First-principles data

When the rubidium silver silicide RbAgSi2 (P4/mmm) is calculated with SevenNet-0 (machine-learned potential) (remark: doubtful: it relaxed to a cell whose proportions differ from the given one's by over 8%), the volume is 39.8 Å³/atom. We ran DFT (PBEsol) on the yttrium tin selenide Y2SnSe4 (C2/m) and found that its volume is 28.7 Å³/atom. We ran HSE06 hybrid DFT on rocksalt PbTe (Fm-3m) and found that its volume is 34.6 Å³/atom. In the lab, it shows a volume of 29.18 Å³/atom (diffraction). We ran HSEsol on Ga4Al3N3Sb4 (R3m) and found that its calculated band gap is 0.00 eV. We ran r2SCAN meta-GGA on AgSn2 intermetallic (Fm-3m) (+0.8% (111) biaxial strain) (remark: doubtful) and found that its D(E) averaged from about 0.2 eV below to about 0.2 eV above E_F is 0.483 states/eV per atom and its average Fermi velocity is 10.78 10⁵ m/s. When the scandium zirconium titanium phosphide ScZrTi2P2 (I4mm) is calculated with r2SCAN-L, the calculated band gap is 0.00 eV. When CoCu2In2 intermetallic (P3m1) (lattice parameters set to CoAu2In2 values) is calculated with optPBE-vdW, the D(E) averaged from about 0.2 eV below to about 0.2 eV above E_F is 0.969 states/eV per atom, the spin polarization ratio near the Fermi energy is -52.33 % and the largest on-site spin moment is 1.116 Bohr magnetons. When Hg5SSe4 (R3m) is calculated with DFT (PBEsol), the volume is 28.1 Å³/atom.